Calculated properties

[PBE+D3(BJ)] ZrTe5 (zirconium pentatelluride) [Cmcm]: volume = 31.8 Å³/atom
[PET-OMat-S (machine-learned potential)] MgPtMnO4 [Imma]: volume = 12.0 Å³/atom
[DFT-LDA] ordered Mg0.75Zn0.25O [Pm-3m]: volume = 9.2 Å³/atom
[Stillinger-Weber (force field)] Cd4Zn2SeSTe4 [C2]: volume = 29.4 Å³/atom
[DFT (PBE)] rock-salt cesium fluoride [Fm-3m]: volume = 28.6 Å³/atom [experiment: volume 27.11 Å³/atom (diffraction)]
[PBE+D3(BJ)] ordered In0.75Ga0.25Sb [Amm2]: volume = 33.8 Å³/atom
[Stillinger-Weber (force field)] HgZn3TeSe3 [Cm]: volume = 25.4 Å³/atom
[PET-OMAD-S (machine-learned potential)] LaAuAl3 [I4mm]: volume = 20.3 Å³/atom
[DFT (PBE)] Ga2Ge2O7 [C2/c]: volume = 12.6 Å³/atom
[DFT (PBEsol)] Ba2Mn2OSe2F2 [I4/mmm]: volume = 19.2 Å³/atom
[DFT (PBE)] alpha-ferrous sulfate [Cmcm]: volume = 12.0 Å³/atom [experiment: FeSO4 (Pnma): volume 11.81 Å³/atom (293 K, diffraction)]
[DFT (PBE)] zinc-blende SiGe [F-43m]: volume = 21.9 Å³/atom
[MACE-MPA-0 (machine-learned potential)] FeSi-type ruthenium monosilicide [P213]: volume = 13.2 Å³/atom
[SevenNet-l3i5+D3(BJ) (machine-learned potential)] BaAgBi [P63/mmc]: volume = 32.4 Å³/atom [experiment: volume 32.39 Å³/atom (diffraction)]
[PBE+D3(BJ)] Ti2N2FBr [Pmm2]: volume = 14.8 Å³/atom
[revPBE] Co2ZrSi2 [Fmmm]: volume = 13.8 Å³/atom
[DFT (PBE)] Ru3HgB [Pm-3m]: volume = 14.2 Å³/atom
[EAM (force field)] Ag3Pb [Fm-3m]: volume = 20.3 Å³/atom
[MACE-MPA-0 (machine-learned potential)] ordered Sn0.5Ge0.5Se [Cm] (remark: doubtful: it relaxed to a cell whose proportions differ from the given one's by over 8%): volume = 25.0 Å³/atom
[DFT (PBEsol)] NiAs-type PtSn [P63/mmc]: volume = 20.0 Å³/atom [experiment: volume 19.91 Å³/atom (diffraction)]
[EAM (force field)] Co2NiCu [C2/m]: volume = 11.2 Å³/atom
[DFT (PBEsol)] ScTaGa2As2 [F222]: volume = 16.6 Å³/atom
[PET-OMAD-S (machine-learned potential)] Sn3GeSi8 [C2]: volume = 23.4 Å³/atom
[MACE-MPA-0 (machine-learned potential)] hcp Hf [P63/mmc]: volume = 22.4 Å³/atom [experiment: volume 22.35 Å³/atom (diffraction)]
[PBE+D3(BJ)] W3S5Se [Cm]: volume = 17.8 Å³/atom
[PBE+D3] In2GaSb3 [Imm2]: volume = 33.8 Å³/atom
[r2SCAN meta-GGA] In4Ga2PSb5 [P3m1]: volume = 31.5 Å³/atom
[r2SCAN meta-GGA] ScInGe2O7 [C2]: volume = 12.7 Å³/atom
[DFT (PBEsol)] ordered AlP0.5As0.5 [Pmn21]: volume = 21.7 Å³/atom
[PET-OMat-S+D3(BJ) (machine-learned potential)] Zn5S3TeSe [P1]: volume = 21.6 Å³/atom
[PW91] ScGaF6 [R-3]: volume = 14.7 Å³/atom
[DFT (PBEsol)] NbPS [C2/m]: volume = 15.8 Å³/atom [experiment: NbPS (Immm): volume 16.08 Å³/atom (diffraction)]